Calculated properties

Formula	Space group	Functional	Result	expt.
Ag2Si2Tb	I4/mmm, tetragonal	r²SCAN	ρλ figure of merit along the worst transport axis 21.8 ×10⁻¹⁶ Ω m²	-
Ag3BaZn	P63/mmc, hexagonal	r²SCAN	barium 5p occupation number per atom 6.0; normalized first moment of the occupied Ba 5p projected density of states about EF -13.94 eV; silver 4d occupation number per atom 9.9; normalized first moment of the occupied Ag 4d projected density of states about EF -4.93 eV; zinc 3d occupation number per atom 10; normalized first moment of the occupied Zn 3d projected density of states about EF -7.45 eV	-
CsNa2TlCl6	R3	r²SCAN+rVV10	first-neighbor distance r(Tl–Cl) 2.62 Å; first-neighbor distance r(Na–Cl) 2.73 Å; first-neighbor distance r(Cs–Cl) 3.32 Å	-
Sr2PdP2	C2/m	r²SCAN	elastic constant C11 106 GPa; elastic constant C12 34.1 GPa; elastic constant C13 49.2 GPa; elastic constant C22 129 GPa; elastic constant C23 40.0 GPa; elastic constant C33 99.9 GPa	-
Hf2Mg2O7Sr	I4/mmm, tetragonal	r²SCAN+SOC	spin splitting ΔEVB 0.00 meV; spin-splitting coefficient αVB 0.00 eV Å; conduction band spin-splitting energy 0.00 meV; conduction band spin splitting parameter αc 0.00 eV Å	-
C7H14ClNO2	P21/m, monoclinic	r²SCAN+rVV10	electron DOS mass mde 14 m₀; conduction-band effective DOS at room temperature 1.4e+21 per cm³; energy of the next conduction band above the lowest one 0.22 eV; hole effective mass mh* 8.7 m₀; valence-band density-of-states effective mass 13 m₀; Nv at room temperature 1.2e+21 per cm³	-
GaGe4S40V20	I-4, tetragonal	r²SCAN	volume per atom 18 Å³ per atom	-
CrO6PuSr2	P-1, triclinic	r²SCAN+U	formation energy per atom -3.1 eV/atom	-
AuInMg4	Pmmm, orthorhombic	r²SCAN	rigidity modulus 25.3 GPa; Young's modulus E 63.8 GPa; Poisson's ratio 0.26; mass density 5.10 g/cm³; bulk modulus (K) 39.3 GPa; Ranganathan–Ostoja-Starzewski anisotropy index 1.8	-
BiLaO2S	P21/m, monoclinic	r²SCAN	EFG tensor eigenvalue Vzz for La 4.76 ×10²¹ V/m²; EFG asymmetry parameter η at the La site 0.52; modulus of the lanthanum nuclear quadrupole coupling e²Qq/h 23.7 MHz; La NQR frequency ν_NQR (highest line) 4.94 MHz; EFG tensor eigenvalue Vzz for Bi -24.8 ×10²¹ V/m²; EFG asymmetry parameter η at the Bi site 0.86	-
CoNiZr6	Amm2, orthorhombic	r²SCAN	imaginary part of the dielectric constant due to interband transitions at 3 eV 16; imaginary part of the dielectric constant due to interband transitions at 5 eV 9.2	-
CrFe6Al5	Cmmm	r²SCAN	mean Bader atomic volume of chromium 11.4 Å³; mean Bader atomic volume of iron 16.8 Å³; mean Bader atomic volume of aluminum 7.4 Å³	-
MgWO4	C2/c	HSE06	calculated band gap Eg 5.2 eV	MgWO4 (wolframite, monoclinic, P2/c): band gap = 4.06 eV
scheelite-type LaMo2NaO8	I-4, tetragonal	r²SCAN	EFG tensor eigenvalue Vzz for Na -0.33 ×10²¹ V/m²; EFG asymmetry parameter η at the Na site 0.00; modulus of the sodium nuclear quadrupole coupling e²Qq/h 0.821 MHz; Na NQR frequency ν_NQR (highest line) 0.411 MHz; EFG tensor eigenvalue Vzz for La -7.51 ×10²¹ V/m²; EFG asymmetry parameter η at the La site 0.00	-
NpO8Pb2Zn	Cmmm, orthorhombic	r²SCAN	electron band mass 1.70 m₀	-
MgSrZn	P-62m, hexagonal	r²SCAN	Js 0.030 T; spin polarisation P(EF) 10 %	-
Co3MnPt4	Pmma, orthorhombic	r²SCAN	formation energy per atom -0.3 eV/atom	-
AuBaGa2Sn	I4mm, tetragonal	r²SCAN	compression modulus 58 GPa	-
CoPtSc2	Fm-3m, cubic	r²SCAN	imaginary part of the dielectric constant due to interband transitions at 0.5 eV 55; imaginary part of the dielectric constant due to interband transitions at 0.75 eV 28; imaginary part of the dielectric constant due to interband transitions at 1 eV 18; imaginary part of the dielectric constant due to interband transitions at 1.25 eV 16; imaginary part of the dielectric constant due to interband transitions at 1.5 eV 17; imaginary part of the dielectric constant due to interband transitions at 2 eV 16	-
InPt2Y	Amm2, orthorhombic	r²SCAN	imaginary part of the dielectric constant due to interband transitions at 3 eV 15; imaginary part of the dielectric constant due to interband transitions at 5 eV 7.7	-
Cr2S3	P-1	r²SCAN	mean Bader atomic volume of chromium 9.5 Å³; mean Bader atomic volume of sulfur 22.1 Å³	-
Mn2Pd3Sn	C2/m	r²SCAN	volume per atom 16 Å³ per atom	-
Sr3ZnIn	Cmcm	r²SCAN	compression modulus 22 GPa	-
Mg5In2Sn	Immm	r²SCAN	real part of the relative permittivity at 633 nm -29; absorptive part ε2 of the complex permittivity for 633 nm light 28	-